[PET-OMat-S (machine-learned potential)] ZnS in P3m1, -1.2% biaxial strain in the (0001) plane: energy relative to the unstrained cell = 2.754 meV/atom, mean in-plane stress, positive in tension = -1.839 GPa
[GFN1-xTB (tight binding)] ordered Sn0.125Si0.875 in Pm, monoclinic: theoretical smallest direct gap = 0.331 eV
[SevenNet-l3i5 (machine-learned potential)] La3RuAl2O9 in P4/mmm, tetragonal (remark: without LO-TO splitting): highest zone-center phonon frequency = 726 cm-1
[rev-vdW-DF2] HfGe4SiN8 in C2/m, monoclinic: formation energy = -0.46 eV/atom
[DFT (PBEsol)] ordered Ga0.75Al0.25As in P3m1, trigonal: volume = 23.0 Å³/atom
[DFT (PBEsol)] PtAuNi2Si4 in Pm: volume = 13.8 Å³/atom
[DFT (PBE)] LaMnFeGe2 in I-4m2, tetragonal: lattice constant a = 4.106 Å, lattice constant c = 10.69 Å, density = 7.278 g/cm³, mean distance to the nearest neighbour = 2.582 Å
[PBEsol+D3(BJ)] Zn7S4Se3 in R3m, rhombohedral: formation energy = -0.74 eV/atom
[WC] NaBiRu2O6 in Cmm2, orthorhombic: density of states within about 0.2 eV of the Fermi level = 0.531 states/eV per atom
[DFT-LDA] GeSiO4 in Imm2 (remark: doubtful: it includes the strain energy of another functional's geometry): formation energy = -2.52 eV/atom
[EAM (force field)] PtAg4 in Immm: volume = 16.2 Å³/atom
[DFT (PBE)] InGaAsBi in Pmm2 (remark: without LO-TO splitting): highest zone-center phonon frequency = 199 cm-1
[DFT (PBEsol)] niobium disilicide in P6_222, hexagonal, constrained to the MoSi2 lattice: density of states within about 0.2 eV of the Fermi level = 0.402 states/eV per atom, shear modulus (Hill average) = 175.0 GPa, Young's modulus (Hill average) = 429.4 GPa, elastic constant C11 = 522.2 GPa, elastic constant C12 = 139.2 GPa, elastic constant C13 = 127.9 GPa; vs experiment: unstrained NbSi2 (P6222): shear modulus = 153.2 GPa (single crystal, resonant ultrasound spectroscopy), Young's modulus = 362.8 GPa; unstrained NbSi2 (P6422): C11 = 380.2 GPa (single crystal, resonant ultrasound spectroscopy), C12 = 75.9 GPa (single crystal, resonant ultrasound spectroscopy), C13 = 88.3 GPa (single crystal, resonant ultrasound spectroscopy)
[DFT (PBEsol)] orthorhombic PtSi in Pnma, +1.5% uniaxial strain along [100]: longest distance from Si to its first shell of neighbours = 2.873 Å, mean transverse strain = -0.466 %
[r2SCAN+rVV10] TaMoS3Te in P3m1, trigonal: density = 6.768 g/cm³, mean distance to the nearest neighbour = 2.494 Å, lattice constant a = 3.342 Å, lattice constant c = 12.70 Å, mean distance from the Mo site to its 6 nearest neighbours = 2.565 Å
[MACE-MPA-0 (machine-learned potential)] ordered Ba0.5Ca0.5NbO3 in P4/mmm, tetragonal: elastic constant C44 = 38.69 GPa, Poisson's ratio (Hill average) = 0.334, longitudinal speed of sound in a polycrystal = 6.764 km/s, transverse speed of sound in a polycrystal = 3.376 km/s, elastic Debye temperature = 471.2 K
[DFT-LDA] ordered Y3Sc0.5In0.5N4 in C2/m, monoclinic, -1.2% uniaxial strain parallel to [001]: energy relative to the unstrained cell = 1.860 meV/atom, uniaxial stress, positive in tension = -3.602 GPa
[PBE+D3(BJ)] CaCH2O3Cl in C2/m, -1.5% biaxial strain in the (001) plane, other dimensions held: theoretical band gap = 3.57 eV
[DFT (r2SCAN)] KCuVN2 in P-4m2, tetragonal, -1% (001) biaxial strain: density of states within about 0.2 eV of the Fermi level = 0.245 states/eV per atom
[DFT (PBE)] nickel selenide, sheet, under an in-plane biaxial strain of +4%: work function = 4.72 eV
[DFT-LDA] ordered Mg0.25Zn0.75O in C2/m, monoclinic: volume = 9.3 Å³/atom
[DFT-LDA] Cr2Tl in I4/mmm, tetragonal, +0.5% uniaxial strain parallel to [001]: volume = 14.4 Å³/atom
[DFT (PBE)] GaAl2Sb2As in P3m1, trigonal, +3% (10-10) biaxial strain (remark: without LO-TO splitting): highest zone-center phonon frequency = 319 cm-1
[DFT (PBEsol)] YSc5N6 in P-3m1, trigonal, +1.2% (0001) biaxial strain: lattice constant a = 3.248 Å, lattice constant c = 15.64 Å, density = 4.623 g/cm³, mean distance to the nearest neighbour = 2.276 Å, shortest distance from N to its first shell of neighbours = 2.267 Å, longest distance from N to its first shell of neighbours = 2.364 Å